Computed values

Formula & Symmetry & Case & Theory & Remark & Result & observed \\
\hline
rock-salt SnTe & - & under biaxial strain of +2% in the (110) plane, other dimensions fixed & PET-MAD-S 1.6 (machine-learned potential) & - & energy relative to the unstrained cell 6.810 meV/atom; mean in-plane stress, positive in tension 1.630 GPa & - \\
alpha-PdBi2 & C2/m, #12 & initial symmetry P-1 & DFT-PBE & doubtful: it includes the strain energy of another functional's geometry & energy relative to the C2/m structure -0.01 meV/atom & - \\
ordered ZnS0.5Se0.5 & P-4m2, #115 & under biaxial strain of +3% in the (001) plane, other dimensions fixed & HSE06@PBE & - & calculated smallest direct gap 2.239 eV & - \\
Sc2SeTe2 & - & freestanding sheet, in-plane uniaxial ε = -2.4%, ⊥ shortest lattice translation & GLLB-SC & - & hole mass (harmonic mean over directions) 0.217 m_e & - \\
ScGe2TaO6 & Fm-3m, #225 & at 4.5 GPa & DFT-PBE & - & calculated band gap 1.66 eV & - \\
intermetallic HgPb2Sn & Cm, #8 & - & AM05 & - & calculated band gap 0.00 eV & - \\
SnGe3 & P3m1 & +3% shear strain between [1-100] and [11-20] & r2SCAN+rVV10 & - & energy relative to the unstrained cell 2.914 meV/atom; shear stress 1.221 GPa & - \\
SbNbSe4 & Cmmm, #65 & - & DFT (LDA) & - & density of states within about 0.2 eV of the Fermi level 0.378 states/eV per atom & - \\
Mn2Ta Laves phase & - & -2% equibiaxial strain in (10-10) & DFT-PBEsol & doubtful & largest spin moment on one atom 0.000 μB & - \\
Hf2TiNbN4 & R3m & +2% biaxial strain in the (0001) plane, other dimensions held & DFT-PBE & - & density of states within about 0.2 eV of the Fermi level 0.406 states/eV per atom & - \\
intermetallic TiNbAl2 & P4/mmm, #123 & - & DFT-PBE & - & resistivity times mean free path, ρλ (along c) 11.30 10⁻¹⁶ Ω m² & - \\
PtNi3GeSi3 & Pm & -2.4% biaxial strain in the (001) plane & MACE-MPA-0 (machine-learned potential) & - & volume 13.0 Å³/atom & - \\
SnC3Si & R3m, #160 & at 8 GPa & DFT (LDA) & - & hole mass (harmonic mean over directions) 0.447 m_e & - \\
molybdenum rhenium sulfide (MoReS4) & P-6m2, #187 & - & DFT-PBE & doubtful: it includes the strain energy of another functional's geometry & formation energy -0.62 eV/atom & - \\
low cristobalite (SiO2) & - & at 10 GPa & SCAN & - & calculated smallest direct gap 6.490 eV & SiO2 (P42/mnm) at ambient pressure: optical gap 8.75 eV (single crystal, 290 K, optical absorption threshold) \\
intermetallic Fe7Co & Im-3m, #229 & - & DFT-r2SCAN & - & net magnetic moment 2.47 μB/atom & - \\